Al2TiO5 in Pnnm by DFT (PBEsol) (remark: doubtful) → hole eff. mass (directional harmonic avg.) 3.898 m_e
rock-salt yttrium(III) nitride in Fm-3m, -1.5% biaxial strain in the (111) plane by WC → energy difference ΔE with respect to the unstrained lattice 8.074 meV/atom, average of the two in-plane principal stresses (tension taken as positive) -6.053 GPa
V2Pt3Zn in P4/mmm, -1.6% biaxial strain in the (110) plane by r2SCAN meta-GGA → ε⊥ (normal to the (110) plane) 1.705 %
Pb3Cd2Se5 in R-3m, -1% uniaxial strain along [11-20] by optPBE-vdW → calculated direct band gap 0.583 eV
tetragonal CrCuAl in I4mm by HSE06 hybrid DFT (remark: not the ground state; doubtful: it includes the strain energy of another functional's geometry) → formation enthalpy 0.43 eV atom⁻¹
tetragonal In2Au2Sn3 in I4/mmm, +1.5% uniaxial strain along [010] by DFT (PBEsol) → cell length c 29.27 Å, ρ 10.10 g cm⁻³, mean nearest-neighbour (NN) spacing 3.060 Å, minimum distance from In to its nearest neighbors 2.952 Å, d_max from In to its first coordination shell 3.717 Å
tetragonal MgHgPb2P4 in I-4, on the lattice of MgHgSn2P4 by DFT (PBEsol) → polycrystalline shear modulus in the Voigt-Reuss-Hill approximation 21.72 GPa, Young's modulus (Voigt–Reuss–Hill average) 59.18 GPa, C11 89.16 GPa, C12 64.18 GPa, C13 62.51 GPa, C33 86.74 GPa
hexagonal WTa3Te8 in P-6m2 by rev-vdW-DF2 → DOS near EF (about ±0.4 eV) 0.605 states/eV per atom
orthorhombic Cu4Sc4Se7S in Imm2 by r2SCAN meta-GGA → volume 23.8 Å3/atom
SrZnIn3 in I4mm by TM (remark: doubtful: it includes the strain energy of another functional's geometry) → formation enthalpy -0.31 eV atom⁻¹
CuAl2PSe2 in I-4m2 by MS-B86bl → hole eff. mass (directional harmonic avg.) 0.531 m_e
theta-aluminum(III) oxide, +1.12% shear strain between [100] and [010] by DFT (PBEsol) (remark: doubtful: the differences between the cells may be largely numerical noise or rounding) → conduction-band effective mass 0.37 m_e
triclinic C16H14IN3S2 in P1 by r2SCAN+D3(BJ) → volume 11.2 Å3/atom
orthorhombic Zr3C4 in Immm, on the lattice of Zr3B4 by DFT (PBEsol) → calculated band gap Eg 0.00 eV
MnFe3Pd in I4mm by r2SCAN meta-GGA → DOS near EF (about ±0.2 eV) 0.507 states/eV per atom, spin polarization P close to the Fermi level -50.01 %, maximum site-projected spin moment 3.761 Bohr magnetons
tetragonal La2Ir3CuZn4 in P-4m2 by DFT (PBEsol) → calculated band gap Eg 0.00 eV
MoO2 in Pbcn by DFT-LDA → DOS near EF (about ±0.4 eV) 0.407 states/eV per atom
Fe5CoGa2 in Pbam, -1.5% uniaxial strain along [100], other dimensions held by DFT (PBEsol) → mean nearest-neighbour (NN) spacing 2.496 Å, minimum distance from Fe to its nearest neighbors 2.501 Å, d_max from Fe to its first coordination shell 2.570 Å
orthorhombic Cr3Zn in Cmmm by HSE06 hybrid DFT → calculated band gap Eg 0.00 eV
zinc-blende CdS in F-43m by r2SCAN+D4 → volume 25.1 Å3/atom; vs measured: volume = 24.81 Å³/atom (diffraction)
cubic Cs2InBiI6 in Fm-3m, +1.5% biaxial strain in the (111) plane by evGW0@PBEsol → calculated band gap Eg 1.03 eV
FePO4 in C2 by DFT (PBEsol) → net spin moment 0.00 μB per atom
rhombohedral Zr4MoN5 in R-3m by PET-OMat-S (machine-learned potential) → polycrystalline shear modulus in the Voigt-Reuss-Hill approximation 109.1 GPa, Young's modulus (Voigt–Reuss–Hill average) 285.3 GPa, C11 366.6 GPa, C12 179.8 GPa, C13 187.3 GPa, C33 384.2 GPa
triclinic ScBiS3 in P-1, P-1 order with 58% unlike pairs by r2SCAN meta-GGA → volume 25.1 Å3/atom
Si3C2Ge in Cm, +1.5% biaxial strain in the (001) plane by DFT (PBEsol) → lattice constant a 17.64 Å, unit-cell parameter b 3.281 Å, cell length c 5.869 Å, ρ 3.738 g cm⁻³, mean nearest-neighbour (NN) spacing 1.983 Å, minimum distance from C to its nearest neighbors 1.887 Å
orthorhombic Mg2C3 (dimagnesium tricarbide) in Pnnm by DFT (PBEsol) → conduction-band effective mass 0.46 m_e
hexagonal Mo2Zn2C in P63/mmc by r2SCAN meta-GGA → formation enthalpy 0.08 eV atom⁻¹
trigonal Mo2Re2S3Te5 in P3m1, at 0.5 GPa by r2SCAN+rVV10 → DOS near EF (about ±0.4 eV) 0.348 states/eV per atom, spin polarization P close to the Fermi level 25.26 %, maximum site-projected spin moment 0.763 Bohr magnetons
hexagonal ZrCuGa in P63/mmc by HISS+SOC → calculated band gap Eg 0.00 eV
rhombohedral Ni3Cu2 in R-3m by r2SCAN meta-GGA → volume 10.9 Å3/atom
orthorhombic YWO4 in Cmmm by SevenNet-l3i5 (machine-learned potential) → lowest ω_opt(Γ) (< 0 if imaginary) 83.36 1/cm
trigonal Sn2Pb13Si in P3m1 by r2SCAN meta-GGA → DOS near EF (about ±0.4 eV) 0.284 states/eV per atom